Q: What does LDA give for GaB$_2$Sb$_2$P (Amm2, orthorhombic) (remark: doubtful: it includes the strain energy of another functional's geometry)?
A: The formation energy from the elements is 0.5 eV per atom.

Q: What does PBEsol give for HfSiO$_4$ (hafnium(IV) silicate) (P2, monoclinic) (+3% shear deformation between [001] and [010])?
A: The average nearest-neighbor distance is 1.709 angstrom, the min. O–1NN distance is 1.617 angstrom and the longest center-to-vertex distance in the O coordination polyhedron is 1.935 angstrom.

Q: What does PBEsol give for Ga3N2Sb (P63mc)?
A: The formation energy from the elements is -0.3 eV per atom.

Task: estimate the PBEsol result for Ge$_2$ZrTiO$_6$ (Pmm2, orthorhombic).
Answer: m$_e$* 0.44 m₀

Q: What does rSCAN give for ZrTiNi$_2$Si$_4$ (Pm, monoclinic) (biaxially strained by +4.5% in the (010) plane, cell otherwise fixed)?
A: The N(E) within ~0.2 eV of E$_F$ is 0.323 states/eV per atom.

Q: What does r2SCAN give for ordered ZnS₀.₂₅Se₀.₂₅Te₀.₅ (P4̄2m)?
A: The formation energy from the elements is -0.7 eV per atom.

Task: estimate the PBEsol result for WMoCo$_3$Ru$_3$ (P$\bar{6}$m2, hexagonal) (at a pressure of 10 GPa).
Answer: N(E) within ~0.2 eV of E$_F$ 0.780 states/eV per atom

Q: What does PBE+D3(BJ) give for TaW$_3$S$_6$Te$_2$ (P3m1, trigonal) ([1$\bar{1}$00] axis strained by +1.5%, remaining dimensions unchanged) (remark: doubtful)?
A: The N(E) within ~0.4 eV of E$_F$ is 0.254 states/eV per atom.

Q: What does BLYP give for MnZnSe2 (P3m1) (-2.4% biaxial strain in the (11-20) plane, other dimensions held)?
A: The net magnetic moment μ is 1.2 Bohr magnetons per atom.

Task: estimate the LDA result for CsK$_2$ (P6$_3$/mmc, hexagonal) (biaxially strained by -3% in the (0001) plane, cell otherwise fixed) (remark: doubtful).
Answer: strain energy 6.347 meV/atom

Task: estimate the PBE result for BaMo$_2$As$_2$ (I4/mmm, tetragonal) (remark: without LO-TO splitting).
Answer: highest optical phonon frequency at Γ 281 cm-1

Task: estimate the PET-MAD-S 1.6 (machine-learned potential) result for KNa5S6 (Amm2).
Answer: lowest zone-center optical phonon frequency (negative if imaginary) 51.93 cm-1

When unstrained MnGeO3 (R-3) is measured, the ordered moment is 4.6 μB (for Mn, 4.2 K, time-of-flight neutron powder diffraction).
Task: estimate the revTPSS result for ilmenite-type MnGeO3 (R-3) (-3.6% uniaxial strain along [0001]).
Answer: maximum local spin moment 4.385 μ_B

Q: What does LDA give for Al4TeSe2S (P3m1)?
A: The theoretical band-gap energy is 0.6 eV.

Task: estimate the PBE result for Co$_3$Pd$_2$Ni$_2$ (R3m, rhombohedral) (-1.6% (0001) biaxial strain).
Answer: V/N 12 Å³/atom

Q: What does rev-vdW-DF2 give for In$_2$NP (P$\bar{6}$m2, hexagonal)?
A: The V/N is 25 Å³/atom.

Q: What does PBEsol give for NiSi (nickel monosilicide) (Pmmn, orthorhombic)?
A: The longest center-to-vertex distance in the Ni coordination polyhedron is 2.369 angstrom.

Q: What does PBEsol give for MnSnO3 (R3c) (-3% biaxial strain in the (0001) plane)?
A: The lattice strain perpendicular to the (0001) planes is 3.562 %.

Q: What does PBEsol give for HfGeSi2O8 (Imm2)?
A: The unit-cell parameter a is 6.167 angstrom, the unit cell dimension b is 6.395 angstrom, the c is 5.806 angstrom, the density ρ is 6.313 g/cm^3, the average nearest-neighbor distance is 1.814 angstrom and the min. Si–1NN distance is 1.752 angstrom.

Task: estimate the SevenNet-l3i5 (machine-learned potential) result for YAlGa$_4$N$_6$ (Cm, monoclinic).
Answer: formation energy from the elements -0.8 eV per atom

Q: What does PBE give for RbZn$_2$AsS (I$\bar{4}$m2, tetragonal) (remark: doubtful: the cell is unstable against strain in DFT)?
A: The stiffness matrix element C11 is 65.45 GPa, the stiffness matrix element C12 is 25.52 GPa, the stiffness matrix element C13 is 13.76 GPa, the stiffness matrix element C33 is 88.82 GPa and the stiffness matrix element C44 is -1.08 GPa.

Task: estimate the PBE result for Mg$_2$SSe (P$\bar{4}$m2, tetragonal).
Answer: V/N 25 Å³/atom

Task: estimate the LAK result for Hf$_2$SnSiO$_8$ (I$\bar{4}$m2, tetragonal) (+1.5% (001) biaxial strain).
Answer: theoretical minimum vertical band gap 4.173 eV

Task: estimate the HSE06 result for Y$_3$Sc$_4$InN$_8$ (Pm, monoclinic).
Answer: theoretical minimum vertical band gap 1.502 eV

Task: estimate the PBE result for Sn$_3$SiGe$_4$ (P3m1, trigonal) (uniaxial strain ε = +1% along [0001]).
Answer: N(E) within ~0.2 eV of E$_F$ 0.189 states/eV per atom, strain energy 0.657 meV/atom and uniaxial stress (tension positive) 0.898 GPa

Task: estimate the PBEsol result for Ni$_2$NCl (P$\bar{4}$m2, tetragonal).
Answer: V/N 12 Å³/atom

Q: What does r2SCAN give for HfGeO$_4$ (hafnium germanate) (Pmmm, orthorhombic) (at a pressure of 5 GPa)?
A: The theoretical minimum vertical band gap is 2.061 eV.

Task: estimate the PBE result for HfW$_3$O$_8$ (C2/m, monoclinic).
Answer: B$_0$ 259 GPa

Task: estimate the PBE result for InAg$_3$O$_2$ (Pmma, orthorhombic).
Answer: N(E) within ~0.4 eV of E$_F$ 0.177 states/eV per atom

Q: What does HSE06 give for a two-dimensional structure of CrBr$_3$ (chromic bromide) (+1% in-plane biaxial strain)?
A: The electron affinity χ is 4.7 eV.

Task: estimate the WC result for HfZr$_2$TiSi$_4$ (Pmm2, orthorhombic) (remark: doubtful: it includes the strain energy of another functional's geometry).
Answer: formation energy from the elements -0.6 eV per atom

Task: estimate the PBEsol result for zabuyelite (Li2CO3) (C2/c) (+2.4% biaxial strain in the (001) plane, other dimensions held).
Answer: average nearest-neighbor distance 1.512 angstrom, min. O–1NN distance 1.286 angstrom and longest center-to-vertex distance in the O coordination polyhedron 1.306 angstrom